At the r²SCAN+D3 level, Pb2Nb2O3(SeO3)4 (space group #15) shows a formation energy from the elements of -1.6 eV atom⁻¹.

According to BEEF-vdW, LaV2Al20 (space group #227) has a total magnetic moment per atom of 0.0 μB/atom.

At the BLYP level, Sr2Nb2O7 (space group Cmc21) shows a formation energy from the elements of -3.1 eV atom⁻¹.

According to AM05, V2AlC MAX phase (space group #194) has an atomic volume of 12 Å3/atom.

At the r²SCANh level, Rb2ZrF6 (space group P-3m1) shows a unit cell dimension a of 6.122 Å and a lattice constant c of 4.760 Å. In the lab, it shows a = 6.16, c = 4.82 Å (diffraction).

At the r²SCANh level, Rh2Si (space group Pnma) shows an atomic volume of 13 Å3/atom.

At the MS2 level, zinc-blende ZnSe (space group F-43m) (remark: without LO-TO splitting) shows a highest optical phonon frequency at Γ of 206 cm-1. Experiment gives it a highest zone-centre phonon of 207 cm⁻¹ (zincblende, Raman scattering).

At the an optimally tuned hybrid with spin-orbit coupling level, InI (space group Cmcm) (on the r2SCAN+rVV10 structure) shows a calculated band gap Eg of 1.6 eV.

According to PBE+D3, HoPt3 (space group #221) has an atomic volume of 17 Å3/atom. Measurements on HoPt3 (Pm-3m) find a volume of 16.71 Å³/atom (diffraction).

At the HSEsol, Reuss's bound, as under hydrostatic pressure level, monoclinic ZrO2 (space group #14) shows a B0 of 184 GPa. Experiment gives it a bulk modulus of 159 GPa (powder, 298 K, synchrotron X-ray diffraction under hydrostatic pressure).

According to r²SCAN+D3, LuCoC2 (space group #38) has a total magnetic moment per atom of 0.0 μB/atom.

According to PBE0, orthorhombic Ru2Si3 has a formation energy from the elements of -0.8 eV atom⁻¹.

According to BLYP, filled skutterudite LaRu4P12 has a unit cell dimension a of 8.266 Å. Experimentally, it has a = 8.056 Å (filled skutterudite, Sn flux grown).

At the revPBE level, RbBa2P5O15 (space group Pc) shows a formation energy from the elements of -2.3 eV atom⁻¹.

At the HSE06 level, D022 TaAl3 shows a unit cell dimension a of 3.829 Å. Experimentally, it has a = 3.841, c = 8.54 Å (293 K, diffraction).

According to HSEsol, columbite CoNb2O6 has a formation energy from the elements of -2.6 eV atom⁻¹.

At the SCAN level, MoPt (space group #51) shows a formation energy from the elements of -0.5 eV atom⁻¹.

At the HSEsol level, α-Na2B4O7 (space group #2) shows an atomic volume of 11 Å3/atom. Experimentally, it has a volume of 10.13 Å³/atom (diffraction).

According to PBE0, (NH4)6Sb4(SO4)3F12 (space group #143) (remark: it relaxed far from the starting structure) has a high-frequency relative permittivity of 2.35.

At the HSEsol level, B20 CoSi (space group P213) shows an aggregate shear modulus of 144 GPa, an aggregate Young's modulus of 366 GPa, an isotropic Poisson ratio ν of 0.275, a c11 of 457 GPa, a c12 of 178 GPa and a c13 of 178 GPa. When CoSi (P213) is measured, the C11 is 354.3 GPa (single crystal, 6.5 K, sound velocities) and the C12 is 133.2 GPa (single crystal, 6.5 K, sound velocities).

At the vdW-DF-cx level, orthorhombic SiS2 shows a formation energy from the elements of -0.7 eV atom⁻¹. When it is measured, the formation enthalpy is -250.6 kJ/mol (298 K).

At the r²SCAN+rVV10 level, Ta4AlC3 MAX phase shows a unit cell dimension a of 3.082 Å and a lattice constant c of 24.574 Å. When it is measured, a = 3.112, c = 24.111 Å (293 K, diffraction).

At the HSE06 level, Li2GeO3 (space group #36) shows an aggregate shear modulus of 45.7 GPa, an aggregate Young's modulus of 113 GPa, an isotropic Poisson ratio ν of 0.240, a c11 of 135 GPa, a c12 of 42.9 GPa and a c13 of 44.9 GPa.

According to PBEsol, rocksalt PbSe has a calculated lowest direct bandgap of 0.16 eV. When it is measured, the smallest direct gap is 0.29 eV (rocksalt, 300 K).